Simulation summary

formula, symmetry, system, functional, remark, "computed direct gap E_g,dir [eV]", experimental value
cubic Mg4ZrN4, #215, "(001) biaxial strain, ε = +0.5%", PBE0@PBE, -, 4.512, -
delafossite LaCuO2, -, -, PBEsol+D3(BJ)+U, -, 3.180, -
WZ InP, -, uniaxial strain ε = -1% along [0001], r2SCAN+D4, -, 1.232, "InP (P63mc): band gap 1.42 eV (nanostructure, 300 K, photoluminescence)"
monoclinic BaGa2As2, #14, -, WC, -, 1.366, -
tetragonal SrTiO3, #99, -, GW (G₀W₀@PBE), -, 3.891, "SrTiO3 (cubic perovskite, Pm-3m): smallest direct gap 3.77 eV (single crystal, 300 K, spectroscopic ellipsometry)"
GeBi2Te4, -, two-dimensional crystal, PBE0@PBE, doubtful, 2.054, -
InVC2, P63mc, -, GW (G₀W₀@PBE), -, 1.106, -
orthorhombic RbLuSeTe, #25, -, GGA-PBE, -, 1.655, -
cubic Zn2Ta2O7, #227, -, GGA-PBEsol, -, 1.933, -
monoclinic ordered Si0.5Ge0.5, #8, -, HSEsol, -, 1.496, -
orthorhombic Si2N2O, #36, "under uniaxial strain of +2.4% in the [010] direction, other dimensions fixed", GGA-PBE, -, 4.769, -
hexagonal InS, #194, -, DFT-LDA, -, 0.746, "InS (orthorhombic, Pnnm): smallest direct gap 2.58 eV (single crystal, 10 K, optical absorption)"
monoclinic Ge2Si5, #8, P = 1 GPa, GGA-PBEsol, -, 0.572, -
trigonal In2Ge2O5, #164, same cell size and shape as Sc2Ge2O5, HSEsol, -, 1.339, -
rhombohedral CaAl2ZrO6, #155, P = 4.5 GPa, GGA-PBE, -, 3.767, -
cubic perovskite PbSnO3, -, -, GW (G₀W₀@LDA), -, 4.151, "PbSnO3 (Fd-3m): band gap 2.8 eV (powder, UV-vis diffuse reflectance)"
WMoSe4, P-6m2, +1.5% biaxial strain in the (0001) plane, B3PW91, -, 2.144, "unstrained WMoSe4 (alloy, P63/mmc): smallest direct gap 1.6 eV (80 K, reflectance)"
ZnSnF6, Pm, +1% biaxial strain in the (100) plane, HSE06@PBE, -, 4.059, -
GeBi2Sb2Te7, P-3m1, +1.5% uniaxial strain along [11-20], HSE06@PBE, "doubtful: the step to a band edge, which was taken from another method's bands, may not hold here", 0.362, -
trigonal S, #154, uniaxial strain ε = +1.5% along [1-100], PBE+D3(BJ), -, 2.081, -
hexagonal ordered W0.5Mo0.5S2, #187, "+2.25% biaxial strain in (0001), no Poisson relaxation", PBE+D3(BJ), -, 1.306, "unstrained W0.5Mo0.5S2 (alloy, P63/mmc): smallest direct gap 1.86 eV (300 K, A exciton transition energy, exciton binding not added)"
half-Heusler TiCoSb, #216, uniaxial strain ε = +2.4% along [110], r²SCAN, -, 1.857, -
cubic BiScO3, #221, -, HSE, -, 2.052, -
tetragonal CdSnO2, #107, -, PBE+D3(BJ), -, 0.910, -